Computed values

InAl5SbAs5 (P3m1), under an applied pressure of 1 GPa; HSE; cell length a: 4.092 Å; lattice constant c: 20.21 Å; crystal density: 4.228 g/cc; mean nearest-neighbour distance: 2.475 Å; minimum distance from Al to its nearest neighbors: 2.444 Å; longest center-to-vertex distance in the Al coordination polyhedron: 2.576 Å
MgPbSSe (R3m); GGA-PBEsol; cell length a: 3.984 Å; lattice constant c: 19.99 Å; crystal density: 6.210 g/cc; mean nearest-neighbour distance: 2.760 Å
Ni2VPO7 (Cm), spins parallel; GGA-PBEsol; cell length a: 6.209 Å; lattice parameter b: 8.282 Å; lattice constant c: 4.723 Å; crystal density: 4.349 g/cc; mean nearest-neighbour distance: 1.683 Å
PbHg2Te3 (P-3m1), under an applied pressure of 2 GPa; r²SCAN; cell length a: 4.360 Å; lattice constant c: 10.61 Å; crystal density: 9.419 g/cc; mean nearest-neighbour distance: 3.054 Å; minimum distance from Te to its nearest neighbors: 3.019 Å; longest center-to-vertex distance in the Te coordination polyhedron: 3.162 Å
lithium gallium sulfide (Fdd2); GGA-PBEsol; cell length a: 7.908 Å; lattice parameter b: 7.910 Å; lattice constant c: 10.28 Å; crystal density: 2.908 g/cc; mean nearest-neighbour distance: 2.329 Å; vs observed: LiGaS2 (Pna21): density = 2.94 g/cm³ (calculated X-ray density)
In2B3N4As (Imm2), +4.5% equibiaxial strain in (001); r2SCAN+D3(BJ); cell length a: 2.818 Å; lattice parameter b: 3.062 Å; lattice constant c: 28.28 Å; crystal density: 5.347 g/cc; mean nearest-neighbour distance: 1.784 Å; minimum distance from In to its nearest neighbors: 2.080 Å
Pb3SnHg2Te6 (Cmmm); r²SCAN; cell length a: 6.377 Å; lattice parameter b: 19.02 Å; lattice constant c: 6.388 Å; crystal density: 8.177 g/cc; mean nearest-neighbour distance: 3.136 Å
Ti3Ni2Zn (P4/mmm); r²SCAN; cell length a: 3.024 Å; lattice constant c: 9.179 Å; crystal density: 6.455 g/cc; mean nearest-neighbour distance: 2.607 Å; minimum distance from Ni to its nearest neighbors: 2.583 Å; longest center-to-vertex distance in the Ni coordination polyhedron: 3.115 Å
Y2C3N6 (C2/m), -1.2% equibiaxial strain in (001); r²SCAN; cell length a: 14.12 Å; lattice parameter b: 3.729 Å; lattice constant c: 5.244 Å; crystal density: 3.599 g/cc; mean nearest-neighbour distance: 1.425 Å; minimum distance from C to its nearest neighbors: 1.209 Å
SnGeCSi5 (P222), +3% uniaxial strain along [001]; r²SCAN; cell length a: 5.225 Å; lattice parameter b: 5.311 Å; lattice constant c: 5.545 Å; crystal density: 3.710 g/cc; mean nearest-neighbour distance: 2.185 Å; minimum distance from Si to its nearest neighbors: 2.035 Å
Mg2Pt4B (Cmmm); r²SCAN; cell length a: 4.171 Å; lattice parameter b: 11.90 Å; lattice constant c: 4.210 Å; crystal density: 13.35 g/cc; mean nearest-neighbour distance: 2.298 Å; minimum distance from B to its nearest neighbors: 2.086 Å
IrPtGe2Si2 (R-3m), +2.4% equibiaxial strain in (0001); r²SCAN; cell length a: 4.213 Å; lattice constant c: 19.82 Å; crystal density: 9.627 g/cc; mean nearest-neighbour distance: 2.511 Å; minimum distance from Ge to its nearest neighbors: 2.534 Å; longest center-to-vertex distance in the Ge coordination polyhedron: 2.551 Å
C20H16Br2 (P-1), -0.75% biaxial strain in the (001) plane; HSE06+D3; cell length a: 4.439 Å; lattice parameter b: 7.416 Å; lattice constant c: 12.53 Å; crystal density: 1.722 g/cc; mean nearest-neighbour distance: 1.180 Å; minimum distance from C to its nearest neighbors: 1.082 Å
Ruddlesden-Popper Sr2MoO4; r²SCAN; cell length a: 3.898 Å; lattice constant c: 12.96 Å; crystal density: 5.652 g/cc; mean nearest-neighbour distance: 2.135 Å; minimum distance from O to its nearest neighbors: 1.949 Å; longest center-to-vertex distance in the O coordination polyhedron: 2.114 Å; vs observed: a = 3.92, c = 12.84 Å (K2MgF4 type)
Sc2ZrPd (P4/mmm); r²SCAN; cell length a: 3.320 Å; lattice constant c: 7.551 Å; crystal density: 5.736 g/cc; mean nearest-neighbour distance: 2.932 Å
C3H3BrN2O3 (P21/m); HSE06+D3; cell length a: 6.837 Å; lattice parameter b: 6.388 Å; lattice constant c: 7.037 Å; crystal density: 2.200 g/cc; mean nearest-neighbour distance: 1.270 Å; angle between the a and c axes of the conventional cell: 106.7 degrees
zirconium trisulphide (P2_1/m), uniaxial strain ∥ [001]: -2.25%; HSE06+D3; cell length a: 5.131 Å; lattice parameter b: 3.626 Å; lattice constant c: 8.956 Å; crystal density: 3.757 g/cc; mean nearest-neighbour distance: 2.319 Å; minimum distance from Zr to its nearest neighbors: 2.592 Å; vs observed: ZrS3 (P21/m): a = 5.12, b = 3.62, c = 8.98 Å (powder X-ray diffraction, on the paper's own axes); unstrained ZrS3 (monoclinic, P21/m): density = 3.66 g/cm³ (298 K)
monoclinic strontium monoaluminate, -1% equibiaxial strain in (010); r²SCAN; cell length a: 5.116 Å; lattice parameter b: 8.884 Å; lattice constant c: 8.368 Å; crystal density: 3.597 g/cc; mean nearest-neighbour distance: 1.857 Å; minimum distance from O to its nearest neighbors: 1.737 Å; vs observed: SrAl2O4 (P21): a = 8.444, b = 8.822, c = 5.16 Å (298 K, powder diffraction, on the paper's own axes)
Mg2CdHgTe4 (I-4), +3% equibiaxial strain in (001); HSE; cell length a: 6.696 Å; lattice constant c: 12.54 Å; crystal density: 5.152 g/cc; mean nearest-neighbour distance: 2.827 Å; minimum distance from Mg to its nearest neighbors: 2.815 Å; longest center-to-vertex distance in the Mg coordination polyhedron: 2.817 Å
MnSnSe4 (P2/m), FM configuration; rVV10; cell length a: 6.270 Å; lattice parameter b: 3.749 Å; lattice constant c: 6.631 Å; crystal density: 5.507 g/cc; mean nearest-neighbour distance: 2.570 Å
Al5SiS4 (I4/m), under an applied pressure of 4 GPa; GGA-PBEsol; cell length a: 7.993 Å; lattice constant c: 5.030 Å; crystal density: 3.010 g/cc; mean nearest-neighbour distance: 2.487 Å; minimum distance from Al to its nearest neighbors: 2.483 Å; longest center-to-vertex distance in the Al coordination polyhedron: 2.603 Å
Si4CSn3 (Cm), under an applied pressure of 0.5 GPa; r²SCAN; cell length a: 12.83 Å; lattice parameter b: 3.929 Å; lattice constant c: 6.952 Å; crystal density: 4.610 g/cc; mean nearest-neighbour distance: 2.244 Å; minimum distance from C to its nearest neighbors: 1.902 Å
Rb2SrSn2S4 (C2/m), -1% equibiaxial strain in (001); HSE; cell length a: 17.66 Å; lattice parameter b: 4.091 Å; lattice constant c: 8.543 Å; crystal density: 3.774 g/cc; mean nearest-neighbour distance: 2.753 Å; minimum distance from S to its nearest neighbors: 2.494 Å
orthorhombic MnCoSi (Pnma), +1% biaxial strain in the (001) plane; GGA-PBEsol; cell length a: 5.674 Å; lattice parameter b: 3.650 Å; lattice constant c: 6.754 Å; crystal density: 6.740 g/cc; mean nearest-neighbour distance: 2.315 Å; minimum distance from Si to its nearest neighbors: 2.235 Å; vs observed: MnCoSi (Pnma): a = 5.835 Å (powder, Guinier X-ray diffraction, on the paper's own axes)